Within GW (G0W0@PBE), rock-salt CsBr (Fm-3m) is found to have a theoretical smallest direct gap of 6.895 eV. Experimentally, CsBr (CsCl type, Pm-3m) has a band gap of 7.3 eV (mostly low-temperature values). Within GGA-PBE, ordered In0.5Al0.5N (No. 166) (at the lattice parameters of ScAlN2) is found to have a theoretical smallest direct gap of 2.791 eV. Measurements on In0.5Al0.5N (alloy, wurtzite, P63mc) find an optical gap of 2.56 eV (film, sputtered on sapphire, degenerate n-type 10^20-10^21 cm-3, Burstein-Moss shifted). rock-salt strontium monotelluride was studied in mBJ, where its theoretical smallest direct gap equals 3.001 eV. When it is measured, the smallest direct gap is 3.6 eV (optical spectroscopy). Within HSE, strontium monosulfide (SrS) (No. 225) (at the lattice parameters of BaS) is found to have a theoretical smallest direct gap of 3.878 eV. Experimentally, unstrained SrS (NaCl structure, Fm-3m) has a smallest direct gap of 4.83 eV (2 K, at X). Ge3Si (P-4m2) (+1.5% uniaxial strain along [001]) was studied in GW (G0W0@PBE), where its theoretical smallest direct gap equals 1.101 eV. Within HSE06@PBE, half-Heusler HfPtGe ([001] axis strained uniaxially by +1.6%) is found to have a theoretical smallest direct gap of 1.877 eV. Within GW (G0W0@PBE), alpha-aluminium hydride ((0001) in-plane biaxial strain of +1.5%) is found to have a theoretical smallest direct gap of 4.662 eV. Experiment gives unstrained AlH3 (R-3c) an optical gap of 3.72 eV (powder, UV-vis diffuse reflectance absorption edge). carborundum (SiC) (No. 156) ([1-100] axis strained uniaxially by +2%) was studied in DFT-LDA, where its theoretical smallest direct gap equals 2.120 eV. In experiments on unstrained SiC (cubic, F-43m), the smallest direct gap is 6.0 eV (300 K). ScGaAlN3 (P3m1) (on the lattice of ScInAlN3) was studied in PW91, where its theoretical smallest direct gap equals 1.950 eV. zinc-blende AlAs (F-43m) (+4.5% uniaxial strain along [001], other dimensions held) was studied in GGA-PBEsol, where its theoretical smallest direct gap equals 1.442 eV. In experiments on unstrained AlAs (F-43m), the smallest direct gap is 3.02 eV. Within HSE06@PBE, ordered Cd0.5Zn0.5S (No. 115) (under 1 GPa pressure) is found to have a theoretical smallest direct gap of 2.564 eV. GaAl2P2As (No. 156) ((0001) in-plane biaxial strain of +2%) was studied in GLLB-SC, where its theoretical smallest direct gap equals 2.177 eV.